Computed values

[SevenNet-l3i5 (machine-learned potential)] Sr4Sb2Se (space group I4/mmm): average volume per atom = 39 Å^3/atom
[SOGGA11-X] Sb2O3 (space group P63mc), at 12 GPa: calculated smallest direct gap = 2.980 eV; vs observed: Sb2O3 (Pccn) at ambient pressure: band gap = 3.32 eV (powder, UV-Vis diffuse reflectance)
[r²SCAN] Cd2SbCl (space group R3m), cell parameters taken from Cd2AsCl: frequency of the lowest Γ-point optical mode (negative values denote imaginary frequencies) = 11.37 cm-1
[WC] Zr4MoC4 (space group I4/m) (remark: doubtful: it includes the strain energy of another functional's geometry): formation energy from the elements = -0.7 eV/atom
[GGA-PBEsol] MnNbRh2 (space group P4/mmm): elastic tensor component C13 = 197.0 GPa, elastic tensor component C33 = 296.2 GPa, elastic tensor component C44 = 119.5 GPa, maximum local spin moment = 3.452 μ_B, polycrystalline Poisson's ratio ν (Hill average) = 0.335, isotropic aggregate VP = 5.657 km s⁻¹
[rSCAN] Ga2SSe2 (space group C2/m), on the lattice of Sc2SSe2: calculated smallest direct gap = 0.843 eV
[HSE] AgIn2H7 (space group R-3m): calculated energy gap = 0.0 eV
[r²SCAN] Pb2HgO2Cl2 (space group C2/m): first-shell ⟨d⟩ at the O site = 2.057 Å
[HSE] Rb2SnBrI3 (space group I4mm): formation energy from the elements = -1.3 eV/atom
[r²SCAN] Ti2TaC (space group P63/mmc): formation energy from the elements = -0.5 eV/atom
[rev-vdW-DF2] SnSc2Te4 (space group R3m): N(E) within ~0.2 eV of EF = 0.221 states/eV per atom, relative total energy (I-4m2 phase taken as zero) = -63.28 meV atom⁻¹
[r²SCAN] Hf4VRuN4 (space group Cm): N(E) within ~0.2 eV of EF = 0.456 states/eV per atom
[r²SCAN] In2Ga3As2Sb3 (space group R3m), -0.8% biaxial strain parallel to (0001): average volume per atom = 28 Å^3/atom
[GGA-PBEsol] B2 IrAl (space group Pm-3m): polycrystalline Poisson's ratio ν (Hill average) = 0.321, isotropic aggregate VP = 5.293 km s⁻¹, transverse elastic wave velocity in the polycrystal = 2.717 km s⁻¹, Debye temperature from elastic wave velocities = 381.8 K
[r²SCAN+rVV10] C6H23N3NiO7Te (space group P-1): average volume per atom = 8 Å^3/atom
[HSE] Cd3Be2Se4Te (space group R3m), +1% strain applied along the [0001] axis: calculated energy gap = 0.8 eV
[r²SCAN+rVV10] Cs3RbO2 (space group P-4m2): average volume per atom = 29 Å^3/atom
[GGA-PBEsol] KZnSbBr2Cl4 (space group C2): average volume per atom = 30 Å^3/atom
[HSE] Li5NCl2 (space group Immm): calculated energy gap = 3.5 eV
[MACE-MPA-0 (machine-learned potential)] CrNb3C2N2 (space group P3m1): K0 = 292 GPa
[r²SCAN] cobalt monoboride (CoB) (space group Pnma): longest B bond length in the first coordination shell = 2.128 Å
[HSE] Fe3Pt2Ni (space group C2/m), P = 6 GPa: magnetic moment = 1.9 Bohr magnetons per atom
[GGA-PBEsol] Hf2AlO5 (space group Cmcm), cell parameters taken from Ti2AlO5: calculated energy gap = 0.0 eV
[SevenNet-l3i5 (machine-learned potential)] Cr2HfVN4 (space group R3m): elastic tensor component C44 = 102.8 GPa, polycrystalline Poisson's ratio ν (Hill average) = 0.382, isotropic aggregate VP = 6.996 km s⁻¹, transverse elastic wave velocity in the polycrystal = 3.055 km s⁻¹, Debye temperature from elastic wave velocities = 486.3 K
[SevenNet-0 (machine-learned potential)] Y2Zr2S7 (space group Fd-3m): frequency of the lowest Γ-point optical mode (negative values denote imaginary frequencies) = -33.60 cm-1
[Stillinger-Weber (force field)] CdHg2Zn2S5 (space group R3m): elastic tensor component C44 = 26.48 GPa, polycrystalline Poisson's ratio ν (Hill average) = 0.328, isotropic aggregate VP = 4.575 km s⁻¹, transverse elastic wave velocity in the polycrystal = 2.315 km s⁻¹, Debye temperature from elastic wave velocities = 272.5 K
[PET-OMat-S (machine-learned potential)] AgIrPt4Al8 (space group P2/m): average volume per atom = 16 Å^3/atom
[SG4] C22H18O2 (space group P-1), P = 2 GPa (remark: doubtful): direction-averaged hole mass mh (harmonic mean) = 3.634 m_0
[HSE] Ba2TiSnO6 (space group P4/mmm), shear strain of +1.8% between the [001] and [110] directions: calculated smallest direct gap = 4.482 eV, E_strain = 1.587 meV atom⁻¹, τ = 2.121 GPa
[TM] Cd2Pb3SnS6 (space group P3m1) (remark: doubtful: it includes the strain energy of another functional's geometry): formation energy from the elements = -0.6 eV/atom
[r²SCAN] Cd3SSe2 (space group P3m1): unit-cell edge length a = 4.284 Å, unit-cell edge length c = 20.95 Å, calculated density = 5.260 g/cc, avg. NN distance rNN = 2.607 Å
[MACE-MPA-0 (machine-learned potential)] MoZn7 (space group Fm-3m): average volume per atom = 15 Å^3/atom